Calculated properties

B3LYP+D3(BJ)-ATM run on AlGaSb2 in Pmn21, no. 31 finished: computed band gap = 1.37 eV
PBE+D3 run on 2H-S2Sn, (0001) biaxial strain, ε = -2.4% finished: computed band gap = 1.39 eV [expt.: unstrained S2Sn (CdI2 type, berndtite, P-3m1): band gap = 2.2 eV]
PBE run on Al2In3P5 in R3m, no. 160 finished: lattice constant a = 4.081 Å, lattice constant c = 50.08 Å, density = 3.816 g/cm³, mean distance to the nearest neighbour = 2.455 Å, shortest distance from In to its first shell of neighbours = 2.535 Å, longest distance from In to its first shell of neighbours = 2.585 Å
SCAN run on NbSi8Ti3 in Amm2, no. 38 (remark: doubtful: it includes the strain energy of another functional's geometry) finished: formation energy = -0.49 eV per atom
PBEsol run on GeSb2Se4 in I-4m2, no. 119, under an applied pressure of 6 GPa finished: volume = 23.3 Å³ per atom
rigid-ion Morse (force field) run on MgO4Zn3 in I-42m, no. 121, (001) biaxial strain, ε = +1.2% finished: energy relative to the unstrained cell = 0.722 meV/atom, mean in-plane stress, positive in tension = 0.791 GPa
PBE run on Au2In3Pd in R3m, no. 160, (0001) biaxial strain, ε = +1.5% (remark: doubtful) finished: energy relative to the unstrained cell = 2.672 meV/atom
r2SCAN run on KNaInHg in P4/nmm finished: volume = 31.0 Å³ per atom
PBEsol+D3(BJ) run on MgO2Zn in P-6m2, no. 187, -0.8% uniaxial strain parallel to [0001] finished: volume = 10.9 Å³ per atom
LAK run on Br6CsPb2Rb in P4/mmm, no. 123 finished: mean electron effective mass = 0.25 electron masses
MACE-MPA-0 (machine-learned potential) run on C3Ge2PbSi4 in P3m1, no. 156 finished: volume = 15.6 Å³ per atom
MACE-MPA-0 (machine-learned potential) run on AlBTi3 in Pm-3m, no. 221 finished: formation energy = -0.40 eV per atom
LDA run on MnTe in P63/mmc, no. 194, (11-20) biaxial strain, ε = +0.5% finished: volume = 21.6 Å³ per atom [expt.: unstrained MnTe (Fm-3m): volume = 26.73 Å³/atom (diffraction)]
PBE run on AgIr8La3 in R3m, no. 160 finished: density of states within about 0.4 eV of the Fermi level = 0.756 states/eV per atom
LDA run on Na5Cl4I in P4/mmm (remark: doubtful: it includes the strain energy of another functional's geometry) finished: formation energy = -1.67 eV per atom
LDA run on CaO3Zr in P3m1, no. 156, (0001) biaxial strain, ε = +1% finished: strain normal to the (0001) plane = -1.157 %
PET-OMAD-S (machine-learned potential) run on VTa2NbC4 in Pmm2, -2.25% uniaxial strain along [100] finished: energy relative to the unstrained cell = 6.472 meV/atom, uniaxial stress, positive in tension = -8.956 GPa
PET-OMAD-S+D3(BJ) (machine-learned potential) run on 4H-CSi in P63mc, no. 186 (remark: without LO-TO splitting) finished: highest zone-center phonon frequency = 916 cm⁻¹ [expt.: CSi (3C (zinc blende), F-43m): highest zone-centre phonon = 797.5 cm⁻¹ (292 K, FTIR reflectance)]
MACE-MPA-0 (machine-learned potential) run on AlGa2GdO6 in Cm, no. 8 finished: formation energy = -2.60 eV per atom
B3PW91 run on WZ InP finished: computed band gap = 1.48 eV [expt.: InP (P63mc): band gap = 1.42 eV (nanostructure, 300 K, photoluminescence)]
LDA run on SSe5TiZr2 in Cm, no. 8 finished: density of states within about 0.2 eV of the Fermi level = 0.127 states/eV per atom
RPBE run on C2HfNb in P4/mmm, no. 123 (remark: without LO-TO splitting) finished: highest zone-center phonon frequency = 603 cm⁻¹
PBEsol run on HfSi4TaTi2 in Pmmm, no. 47 finished: volume = 15.3 Å³ per atom
PBEsol run on Co7Fe3 in Amm2, no. 38 finished: computed band gap = 0.00 eV
r2SCAN run on NbSe2, nanosheet, +0.5% equibiaxial in-plane strain finished: work function = 5.73 eV
PBEsol run on AgH2NaO2 in Pma2, no. 28 finished: lattice constant a = 6.239 Å, lattice constant b = 6.663 Å, lattice constant c = 2.936 Å, density = 4.487 g/cm³, mean distance to the nearest neighbour = 1.404 Å, shortest distance from O to its first shell of neighbours = 0.984 Å
PBEsol run on hexagonal close-packed Re, (0001) biaxial strain, ε = +0.75% (remark: doubtful) finished: mean Fermi velocity = 4.894 10⁵ m/s
PBE run on HfReTaZn in F-43m, no. 216 finished: mean Fermi velocity = 2.983 10⁵ m/s
rev-vdW-DF2 run on MgO2Sn in Imma, no. 74, (001) biaxial strain, ε = +1% finished: computed band gap = 1.75 eV
PBE run on CaMoO8SrW in I-4, no. 82, (001) biaxial strain, ε = +3% finished: lattice constant a = 5.565 Å, lattice constant c = 11.55 Å, density = 4.971 g/cm³, mean distance to the nearest neighbour = 1.921 Å, shortest distance from Sr to its first shell of neighbours = 2.559 Å, longest distance from Sr to its first shell of neighbours = 2.721 Å
HSE06 run on O6ScSr2Ta in Pmm2, no. 25, +1.5% uniaxial strain parallel to [100] finished: computed band gap = 2.74 eV
PBE run on YSc2N3 in P-3m1, -2% uniaxial strain along [0001] finished: lattice constant a = 3.304 Å, lattice constant c = 7.890 Å, density = 4.917 g/cm³, mean distance to the nearest neighbour = 2.302 Å, shortest distance from Y to its first shell of neighbours = 2.378 Å, longest distance from Y to its first shell of neighbours = 2.378 Å